Calculations on AgCu2Ti2 [R3m] with vdW-DF-cx yield a computed band gap of 0.00 eV.
With PBE, we obtain for Ga2AlAs3 [I-4m2] (+2% strain applied along the [110] axis) a computed band gap of 0.52 eV.
With PBEsol, we obtain for rhombohedral antimony (+2.25% equibiaxial strain in (0001), other strain components zero) a softest optical mode frequency at q = 0 (negative if unstable) of 83.16 cm-1.
Calculations on Mo3ReS6Se2 [P-6m2] (+0.5% uniaxial strain along [1-100]) with PBE+D3(BJ) yield an average volume per atom of 17.9 Å³ per atom.
Calculations on PtPd3 [P-6m2] (at 2 GPa) with LAK (remark: doubtful) yield a N(EF) of 1.961 states/eV per atom.
Calculations on yttrium orthoaluminate (YAlO3) [R32] (-2% strain applied along the [0001] axis) with PBEsol yield an electron effective mass of 0.48 m_0.
With PBE+D3(BJ), we obtain for In2GaAlO6 [P-6m2] (+3.6% biaxial strain in the (0001) plane) a computed minimum direct band gap of 1.648 eV.
With HSE03, we obtain for a 2D sheet of bismuth telluride (Bi2Te3) (in-plane strain: +2%, biaxial) a computed band gap of 1.12 eV.
Calculations on a 2D sheet of ordered Cd0.5Zn0.5Cl2 (in-plane strain: +2.4%, biaxial) with LDA yield an E(ε) − E(0) of 7.115 meV/atom and a mean in-plane 2D stress (positive = tensile) of 1.187 N/m.
Experiment gives CsCl (Pm-3m) a band gap of 8.3 eV. Calculations on beta-cesium chloride with GW (G0W0 from PBE) yield a computed band gap of 7.49 eV.
With PET-OMAD-S (machine-learned potential), we obtain for TiMoN [Imma] (+0.5% strain applied along the [010] axis) an E(ε) − E(0) of 0.295 meV/atom and a stress along the uniaxial loading direction (positive for tension) of 1.604 GPa.
With PBEsol, we obtain for LaScTa2O8 [Cm] a d_min(La–first shell) of 2.397 Å and a d_max from La to its first coordination shell of 2.639 Å.
With PET-OMat-S (machine-learned potential), we obtain for RuCoAl2 [Fm-3m] (-2.4% uniaxial deformation along [111], cell otherwise fixed) a softest optical mode frequency at q = 0 (negative if unstable) of 216.2 cm-1.
Calculations on Hf3CN2 [P-3m1] (+2% strain applied along the [0001] axis) with LDA yield a density of electronic states g(E) within roughly 0.2 eV on either side of the Fermi level of 0.265 states/eV per atom, an E(ε) − E(0) of 5.283 meV/atom and a stress along the uniaxial loading direction (positive for tension) of 7.736 GPa.
With PBE+D3(BJ), we obtain for Sb2STe2 [R3m] a formation enthalpy of -0.17 eV atom⁻¹.
With PW91, we obtain for WTa3O8 [Pmmm] (on the lattice of WV3O8) a density of electronic states g(E) within roughly 0.4 eV on either side of the Fermi level of 0.470 states/eV per atom.
With PBEsol, we obtain for M'-lutetium tantalate a shortest interatomic distance involving Ta of 1.876 Å.
With PBE, we obtain for cubic perovskite rubidium copper trifluoride (remark: doubtful: it includes the strain energy of another functional's geometry) a formation enthalpy of -2.02 eV atom⁻¹.
With LDA, we obtain for GaAl2B2As5 [Imm2] a formation enthalpy of -0.11 eV atom⁻¹.
Calculations on ordered Na0.5Li0.5TaO3 [R3] with MACE-MPA-0 (machine-learned potential) yield a bulk modulus B0 of 103 GPa.
Calculations on Fe3Co10Pd [P3m1] with LDA (remark: doubtful: it includes the strain energy of another functional's geometry) yield a formation enthalpy of 0.10 eV atom⁻¹.
With PBE, we obtain for Zr3Ti2NiSb3 [P63/mcm] a formation enthalpy of -0.65 eV atom⁻¹.
Calculations on cubic boron phosphide with WC yield a relative energy vs. the wurtzite polymorph of -10.35 meV/atom.
With revTPSS, we obtain for Nb2AgCu [P4mm] a density of electronic states g(E) within roughly 0.2 eV on either side of the Fermi level of 0.853 states/eV per atom and an average vF of 3.568 10⁵ m/s.
Calculations on ZrSnS4 [P2/m] (at 1.5 GPa) with PET-MAD-S 1.6+D3(BJ) (machine-learned potential) yield a softest optical mode frequency at q = 0 (negative if unstable) of 62.46 cm-1.
Calculations on NaInH4 [R-3m] with PBEsol+D3(BJ) yield a density of electronic states g(E) within roughly 0.2 eV on either side of the Fermi level of 0.111 states/eV per atom.
With LDA, we obtain for a 2D sheet of NbSSe (remark: doubtful) a work function Φ of 5.88 eV.
In the lab, SiO2 (P212121) shows a = 7.09, b = 7.22, c = 7.3 Å (diffraction, on the paper's own axes). In the lab, unstrained SiO2 (β-tridymite, P212121) shows a density of 2.239 g/cm³ (428 K). Calculations on SiO2 [P212121] (+1.5% biaxial strain in the (100) plane) with PBE yield a unit-cell parameter a of 7.124 Å, a cell parameter along the b axis of 7.295 Å, a c-axis lattice parameter of 7.296 Å, a density of 2.105 g/cm^3, an average distance from each atom to its closest neighbor of 1.625 Å and a d_min(O–first shell) of 1.625 Å.
With PBEsol, we obtain for GdLaPd4 [F-43m] ((001) plane strained biaxially by +2%) (remark: doubtful) a density of electronic states g(E) within roughly 0.2 eV on either side of the Fermi level of 0.466 states/eV per atom and a DOS spin polarization near EF of -30.68 %.
Calculations on C40 chromium disilicide (at 4.5 GPa) with optB88-vdW yield a softest optical mode frequency at q = 0 (negative if unstable) of 211.5 cm-1.
As measured, CsCuCl3 (P6122) has a volume of 26.94 Å³/atom (diffraction). Calculations on high-temperature hexagonal CsCuCl3 [P63/mmc] with MS2 yield an average volume per atom of 26.9 Å³ per atom.
Calculations on ordered In0.5Ga0.5AlO3 [R3] with PBEsol yield an electron effective mass of 0.31 m_0.